DFT results

Compound & Symmetry & Case & Theory & Remark & Result & experimental value \\
\hline
Hg2Cu4Si2Te7S & P1, No. 1 & - & HSE06 hybrid DFT & - & calculated band gap Eg 1.11 eV & - \\
layered lithium niobite & - & nickel dopant on a lithium site, 1 in 8 & HSE06 hybrid DFT & doubtful & calculated maximum gap around the Fermi energy 1.574 eV & - \\
tantalum nickel silicide TaNiSi & Pnma, No. 62 & - & SevenNet-l3i5 (machine-learned potential) & - & polycrystalline shear modulus in the Voigt-Reuss-Hill approximation 75.63 GPa; E_Hill 202.7 GPa; Voigt-Reuss-Hill Poisson ratio ν_VRH 0.340; polycrystalline longitudinal elastic wave velocity vl 5.343 km/s; S-wave velocity of the polycrystalline material 2.628 km/s; Debye temperature from elastic constants 368.7 K & - \\
Zn3Cd2SSe4 & R3m, No. 160 & gallium dopant on a cadmium site (next to 3 S and 1 Se), 1 in 8 & HSE06 hybrid DFT & - & calculated maximum gap around the Fermi energy 1.345 eV; calculated energy gap between occupied and unoccupied states 0.000 eV & - \\
manganese platinum nickel nitride MnPtNi2N & P4/mmm, No. 123 & chromium dopant on a manganese site, 1 in 8 & HSE06 hybrid DFT & - & maximum atom-resolved spin moment 3.617 μ_B & - \\
barium cobalt nitride Ba2CoN2 & I4/mmm, No. 139 & (001) surface plane, 12.7 Å film & r2SCAN meta-GGA & - & total magnetic moment per atom 0.59 Bohr magnetons per atom & - \\
HgZn4SeTe4 & R3m & (11-20) surface, 6.4 Å film & r2SCAN meta-GGA & - & electron affinity χ 3.63 eV & - \\
ordered ZnTe0.75S0.25 & P-43m, No. 215 & - & PBEsol+U & doubtful: it includes the strain energy of another functional's geometry & mixing energy relative to ZnS and ZnTe in the F-43m structure 42.51 meV/atom & - \\
Yb-Hg compound YbHg2 & P6/mmm, No. 191 & scandium dopant on an ytterbium site, 1 in 12 & HSE06 hybrid DFT & doubtful: it includes the strain energy of another functional's geometry & ΔE_sub 0.52 eV & - \\
NbMo & P4/nmm & (100) surface, 9.0 Å film & WC & doubtful: it includes the strain energy of another functional's geometry & surface energy per unit area 2.73 J/m^2 & - \\
cesium strontium zinc sulfide Cs2SrZn2S4 & C2/m, No. 12 & (010) surface plane, 8.1 Å film & HSE06 hybrid DFT & - & calculated minimum direct energy gap 2.527 eV & - \\
wolframite-type nickel molybdate & - & iron dopant on a nickel site, 1 in 4 & HISS & not the ground state; doubtful & calculated maximum gap around the Fermi energy 1.806 eV & undoped NiMoO4 (P2/c): band gap 1.7 eV (polycrystal, 295 K, optical reflectance edge) \\
Sc6As3PS2 & C2/m, No. 12 & - & rev-vdW-DF2 & - & density of states N(E) averaged over approximately EF ± 0.4 eV 0.314 states/eV per atom & - \\
Mg-Ni-Sn compound MgNiSn2 & Cmmm, No. 65 & (100) surface plane, 4.6 Å film & r2SCAN meta-GGA & - & average distance from each atom to its closest neighbor 2.586 angstrom; slab thickness between the outermost nuclei 2.302 angstrom; smallest interatomic separation 2.584 angstrom & - \\
Sc4AsTe3 & Cmmm, No. 65 & nickel dopant on an arsenic site, 1 in 4 & DFT-LDA & - & density of states N(E) averaged over approximately EF ± 0.4 eV 0.561 states/eV per atom & - \\
Ba2VO4 & Fmmm & - & vdW-DF & doubtful: the result may owe much to the strain of another method's geometry & total magnetic moment per atom 0.14 Bohr magnetons per atom & - \\
RhPd3As8 & R-3 & Au substituting for Pd, 1 in 6 & HSE06 hybrid DFT & - & density of states N(E) averaged over approximately EF ± 0.4 eV 0.209 states/eV per atom & - \\
Cu4Ga3AlO8 & P2/m & neutral Al-on-Ga antisite (site 2 of 3), 32-atom cell, from the pure elements & HSE06 hybrid DFT & doubtful: it includes the strain energy of another functional's geometry & formation enthalpy -3.03 eV & - \\
GaGe2Bi & I-42d, No. 122 & (110) surface plane, 8.5 Å film & WC & doubtful: it includes the strain energy of another functional's geometry & surface energy per unit area 0.66 J/m^2 & - \\
gallium monoxide & Immm, No. 71 & (010) surface plane, 7.9 Å film & HISS & - & calculated band gap Eg 3.89 eV & - \\
lithium scandium bismuth oxide LiSc2BiO6 & R3, No. 146 & - & r2SCAN meta-GGA & - & formation energy per atom -2.55 eV per atom & - \\
vanadium chromium germanide V6CrGe & Pm-3, No. 200 & neutral vanadium antisite on the chromium site, 32-atom cell & HSE06 hybrid DFT & - & density of states N(E) averaged over approximately EF ± 0.4 eV 0.630 states/eV per atom & - \\
ordered In0.5Ga0.5Bi & C2/m, No. 12 & - & SevenNet-0 (machine-learned potential) & - & average volume per atom 29.3 Å3/atom & - \\
Ta5Mo2 & C2/m & - & r2SCAN meta-GGA & - & formation energy per atom -0.14 eV per atom & - \\
nickel gold arsenide NiAu3As8 & R-3, No. 148 & neutral gold vacancy, 24-atom cell & HSE06 hybrid DFT & - & density of states N(E) averaged over approximately EF ± 0.4 eV 0.325 states/eV per atom & - \\
nickel vanadium oxide NiVO4 & C2/c, No. 15 & - & DFT (PBEsol) & - & Debye temperature from elastic constants 498.5 K & - \\
rhodium zinc antimonide RhZnSb & F-43m, No. 216 & - & PBEsol+DMFT & - & largest long-lived d-shell local moment in the paramagnetic state 0.048 μ_B; highest instantaneous on-site magnetic moment of the d electrons 1.072 μ_B; mass enhancement m*/m 1.056 & - \\
Pt-Au-Cu compound Pt3Au2Cu4 & C2/m, No. 12 & (100) surface plane, 16.0 Å film & HSE06 hybrid DFT & doubtful: it includes the strain energy of another functional's geometry & surface energy per unit area 1.59 J/m^2 & - \\
Sc-Co-Au compound Sc2Co3Au4 & Fmmm, No. 69 & - & MACE-MPA-0 (machine-learned potential) & - & formation energy per atom -0.37 eV per atom & - \\
D024 Pd3Zr & P63/mmc, No. 194 & - & HISS & - & density of states N(E) averaged over approximately EF ± 0.4 eV 0.142 states/eV per atom & - \\
Tl2ReCl6 & Fm-3m & Zn substituting for Tl, 1 in 8 & HSE06 hybrid DFT & not the ground state; doubtful: the cell's symmetry or starting geometry may have kept it from a lower structure & calculated maximum gap around the Fermi energy 1.738 eV; calculated energy gap between occupied and unoccupied states 1.738 eV & - \\
tungsten disilicide & Cmcm, No. 63 & - & RPA@r2SCAN & - & formation energy per atom 0.02 eV per atom & WSi2 (tetragonal, I4/mmm): formation enthalpy -92.9 kJ/mol, or -0.321 eV/atom \\